DFT results

Crystal & Symmetry & Case & Functional & Remark & Calculated band gap [eV] & experiment \\
\hline
PbZrPI & R3m & - & r2SCAN & - & 0.00 & - \\
MgSc3Se & Cmmm & - & WC & - & 0.00 & - \\
ScNaSnS4 & Imma & - & PBEsol & - & 0.42 & - \\
ScIrCoGe & F-43m & in the ScIrCoSn lattice & PBEsol & - & 0.00 & - \\
Ga3NAs2 & P3m1 & - & MS1 & - & 0.00 & - \\
Tl2CrFCl3 & Immm & - & HISS & - & 2.20 & - \\
InAl3As3P & Amm2 & +3% shear strain between [100] and [001] & mTASK & - & 2.17 & - \\
FeSbO4 & I41md & +2.4% (001) biaxial strain & PBEsol+DMFT & - & 1.86 & - \\
SrHgGeSe4 & Ama2 & - & DD-RSH-CAM & - & 2.38 & band gap = 2.42 eV (powder) \\
CuGa2SbS2 & I-4m2 & in the CuGa2AsS2 lattice & HSE06 & - & 0.53 & - \\
Pb3Hg3S4Te2 & P3m1 & - & LDA & - & 0.00 & - \\
Ag3P11 & Cm & -3% biaxial strain in the (001) plane & HSE06 & - & 1.39 & - \\
Rb4Te3Se & Pm & -1.5% biaxial strain in the (001) plane & HSE06 & - & 1.60 & - \\
beta-PbO & Pbcm & at 2 GPa & DD-RSH-CAM & - & 3.08 & PbO (massicot (β), Pbcm) at ambient pressure: band gap = 2.8 eV (approximate value) \\
Ba2CN2Cl2 & C2/m & - & DD-r²SCANH & - & 6.59 & - \\
Sr6SnO8 & Fm-3m & - & B1WC & - & 3.93 & - \\
Hg7S2Te5 & R3m & at 1.5 GPa & HSE06 & - & 0.00 & - \\
Pt4CoNi & P4/nmm & +1.5% shear strain between [110] and [001] & PBEsol & - & 0.00 & - \\
Hf3Se4Te2 & C2/m & under 1.5 GPa pressure & vdW-DF-cx & - & 0.00 & - \\
CuBi2S3F & P21/m & [010] axis strained uniaxially by +1% & PBEsol & - & 0.00 & - \\
Nb2VReS8 & Imm2 & - & HSE06+D3(BJ) & - & 0.00 & - \\
BaZrN2 & R-3m & - & HSE06 & doubtful & 0.42 & BaZrN2 (P4/nmm): band gap = 1.97 eV (polycrystal, optical absorption edge) \\
Cu6Fe2GeS8 & P-4m2 & - & r2SCAN & not the ground state & 0.00 & - \\
Zr8OsRu & P-1 & +1.6% uniaxial strain along [001], other dimensions held & HISS & - & 0.00 & - \\
Sc4PdAg2Ga & R-3m & - & WC & - & 0.00 & - \\
Sn3Ge12Si & R3m & -0.8% (0001) biaxial strain & PBEsol & - & 0.00 & - \\
BeHgSi2As4 & I-4 & - & HSE06 & - & 1.71 & - \\
MgPb2ZnTe4 & P3m1 & - & TPSS & - & 0.94 & - \\
In2Al2BP5 & Cm & -2.4% (010) biaxial strain & HSE06 & - & 1.35 & - \\
Hg2ZnSeTe2 & P3m1 & at 4 GPa & r²SCANh & - & 0.27 & - \\
CsTlPdSe2 & Imm2 & - & PBEsol & - & 0.46 & - \\
NaLi2AcP2 & P-3m1 & [0001] axis strained uniaxially by -1.6% & HSE12 & - & 1.70 & - \\